Simulation summary

Pd5Ni3 (Cmm2) by WC -> electronic density of states near the Fermi level (within about 0.2 eV) 1.645 states/eV per atom, spin polarization P close to the Fermi level -75.20 %, maximum atom-resolved spin moment 0.927 Bohr magnetons
HfZrO3Te (Pmm2) by DFT (PBEsol) -> Voigt–Reuss–Hill shear modulus 28.63 GPa, VRH Young's modulus 69.47 GPa, ν (Hill average) 0.213, isotropic aggregate V_P 3.368 km s⁻¹, polycrystalline shear wave velocity 2.033 km s⁻¹
H2PbMoO6 (R-3) by PET-OMAD-S (machine-learned potential) -> volume per atom 9 Å³ per atom
PbSnO2, sheet, +3.2% biaxial strain in its plane by PBE0@PBE -> conduction band minimum below the vacuum level 1.8 eV
RbLiTa2O6 (Amm2), -3% (001) biaxial strain by revPBE -> calculated E_g^dir 3.340 eV
Ti3C2Si MAX phase by DFT (r2SCAN) -> electronic density of states near the Fermi level (within about 0.4 eV) 0.301 states/eV per atom
HfZrO4 (Pc), P = 12 GPa by rVV10 -> hole effective mass (harmonic mean over directions) 1.453 mₑ
TaNbVN3 (Pm), +2.4% (100) biaxial strain by DFT (r2SCAN) -> volume per atom 11 Å³ per atom
SnGe2SiO8 (Pmmm) by DFT (PBE) -> static dielectric constant ε_0 17
NbW2Mo3 (Cmm2), -3% biaxial strain in the (010) plane by DFT (r2SCAN) -> electronic density of states near the Fermi level (within about 0.2 eV) 0.475 states/eV per atom, strain energy E_s 48.23 meV atom⁻¹, average of the two in-plane principal stresses (tension taken as positive) -16.24 GPa
Rh3Si2 (P-3m1), -2% biaxial strain in the (0001) plane by DFT (r2SCAN) (remark: without LO-TO splitting) -> maximum zone-center phonon frequency (no LO-TO splitting) 394 cm^-1
Mg7MnAs4 (P-42m), at 1 GPa by DFT (PBEsol) -> electronic density of states near the Fermi level (within about 0.4 eV) 0.500 states/eV per atom, spin polarization P close to the Fermi level -29.08 %, maximum atom-resolved spin moment 3.150 Bohr magnetons
LaRu2Cd2B (P4/mmm), +1.5% (001) biaxial strain by DFT (r2SCAN) -> electronic density of states near the Fermi level (within about 0.2 eV) 0.572 states/eV per atom, strain energy E_s 5.671 meV atom⁻¹, average of the two in-plane principal stresses (tension taken as positive) 3.347 GPa
Ti2ZnSn (Pmmm) by DFT (PBE) -> bulk modulus K 106 GPa
BaNi2P2 (I4/mmm), -1% (001) biaxial strain by DFT (PBE) -> calculated electronic band gap 0.0 eV [observed: unstrained BaNi2P2 (122 type, I4/mmm): band gap = 0 eV (a metal, no gap)]
Ti3Ta2Ru4Cu (P4mm), +0.8% (001) biaxial strain by MACE-MPA-0 (machine-learned potential) -> volume per atom 15 Å³ per atom
TaNbW2C2N2 (Pmm2) by DFT (r2SCAN) -> volume per atom 11 Å³ per atom
alpha-Si3N4 by DFT (LDA) -> unit-cell edge length a 7.738 Å, lattice constant c 5.608 Å, crystallographic density D_x 3.205 g/cm³, mean NN distance 1.724 Å, shortest Si nearest-neighbour distance 1.718 Å, first-shell Si bond distance (max.) 1.745 Å [observed: a = 7.766, c = 5.615 Å (trigonal), density = 3.2 g/cm³ (α, 300 K)]
CsCl-type MnHg, +3% (111) biaxial strain by DFT (LDA) -> magnetic moment 0.0 μB/atom
NaLiO2 (P6_3/mmc) by DFT (PBEsol) (remark: doubtful) -> hole effective mass (harmonic mean over directions) 2.226 mₑ
TaS2, 2D sheet, +4% equibiaxial in-plane strain by WC -> electronic density of states near the Fermi level (within about 0.2 eV) 0.603 states/eV per atom, mean normal membrane stress (tension positive) 4.133 N/m
Ga2Al2SbAs3 (Amm2) by DFT (PBEsol) -> bulk modulus K 65 GPa
InGa (R-3m) by revPBE (remark: doubtful) -> electronic density of states near the Fermi level (within about 0.2 eV) 0.394 states/eV per atom
Ru2GeSi (Pmn21), on the lattice of Ni2GeSi by DFT (PBE) -> calculated electronic band gap 0.0 eV [observed: unstrained RuSi0.5Ge0.5 (alloy, P213): band gap = 0.2 eV (electrical transport)]
tetragonal KNbO3, under uniaxial strain of -2.25% in the [110] direction by WC -> calculated electronic band gap 1.6 eV
cotunnite-type CaF2, under uniaxial strain of -2% in the [010] direction by DFT (PBEsol) -> m_e* 0.55 mₑ
ZnNTe3 (C2/m) by PBE+D3(BJ) (remark: doubtful) -> heat of formation 0.4 eV atom⁻¹
Li2OsFeN6 (R-3), P = 16 GPa by optB86b-vdW -> magnetic moment 0.0 μB/atom
YLuO3 (R3c), under uniaxial strain of +0.75% in the [11-20] direction by PET-MAD-S 1.6+D3(BJ) (machine-learned potential) -> volume per atom 14 Å³ per atom
InAlP2 (P-4m2), +1.6% (001) biaxial strain by PW91 (remark: without LO-TO splitting) -> maximum zone-center phonon frequency (no LO-TO splitting) 396 cm^-1
wurtzite AlAs by DFT (LDA) -> calculated electronic band gap 1.6 eV [observed: AlAs (F-43m): band gap = 2.16 eV (298 K)]
Fe2Co3Au3 (Pmmm), at 4 GPa by DFT (PBE) -> unit-cell edge length a 3.776 Å, lattice constant b 3.803 Å, lattice constant c 7.570 Å, crystallographic density D_x 13.43 g/cm³, mean NN distance 2.608 Å, shortest Fe nearest-neighbour distance 2.570 Å